Cs2MoO3 (space group Cmcm) by r2SCAN+U => calculated bandgap energy 2.0 eV
Ti3TlN (space group Pm-3m) by DFT-LDA => calculated bandgap energy 0.0 eV
tetragonal Nb2VO6 (space group P42/mnm) by HSE => calculated bandgap energy 0.8 eV
rhombohedral BiIn2Te4 (space group R-3m) by optB86b-vdW => calculated bandgap energy 0.0 eV
orthorhombic Cs4CaMg2Br4Cl6 (space group Cmce) by HSE => calculated bandgap energy 5.5 eV
Nb2N (space group P4/mmm) by r²SCAN => calculated bandgap energy 0.0 eV [experimental value: Nb2N (hexagonal, P63/mmc): band gap 0 eV (a metal, no gap)]
orthorhombic Be7SiN6 (space group C222) by DD-RSH-CAM => calculated bandgap energy 5.3 eV
Sc6Si10O29 (space group P-1) by an optimally tuned hybrid => calculated bandgap energy 8.1 eV
orthorhombic K2CaPb(CO3)2F2 (space group Pmm2) by rev-vdW-DF2 => calculated bandgap energy 3.5 eV
orthorhombic barium iodate (Ba(IO3)2) (space group Pbcn) by r2SCAN+rVV10 => calculated bandgap energy 3.5 eV
orthorhombic KTlY2Hg2Te6 (space group Pmmn) by HSE => calculated bandgap energy 1.7 eV
trigonal LaGaTeO6 (space group P312) by HSE => calculated bandgap energy 5.2 eV
trigonal tungsten sulfoselenide (WSeS) (space group P31m) by HSE => calculated bandgap energy 1.1 eV [experimental value: WSeS (P3m1): optical gap 1.89 eV (film, 1 layer, 4 K, reflectance contrast and photoluminescence)]
GeSiTe3 (space group R-3) by r2SCAN+rVV10 => calculated bandgap energy 1.3 eV
monoclinic Ag2Ga2Te3Se (space group C2) by DD-r2SCANH with spin-orbit coupling => calculated bandgap energy 1.2 eV
rhombohedral GaSiTe (space group R-3m) by HSE06 with spin-orbit coupling => calculated bandgap energy 1.1 eV
tetragonal CuAlSi2As4 (space group P-42c) by HSE => calculated bandgap energy 0.8 eV
rhombohedral CsHg3Cd3GeAs3Se12 (space group R3) by HSE => calculated bandgap energy 2.4 eV
monoclinic Ac2Ge2O7 (space group P21/c) by HSE => calculated bandgap energy 5.3 eV
tetragonal zinc metaborate (ZnB2O4) (space group I-4) by HSE => calculated bandgap energy 7.0 eV
rhombohedral InRhS3 (space group R3c) by HSE => calculated bandgap energy 1.1 eV
tetragonal SrCaMn2Bi2H2 (space group P4mm) by HSE => calculated bandgap energy 0.6 eV
monoclinic BaBeTe2 (space group C2/c) by r²SCAN => calculated bandgap energy 1.9 eV
Bi2MgO6 (space group P42/mnm), start: HSE06 by GW (G0W0 from HSE06) => calculated bandgap energy 1.6 eV [experimental value: optical gap 1.8 eV (diffuse reflectance)]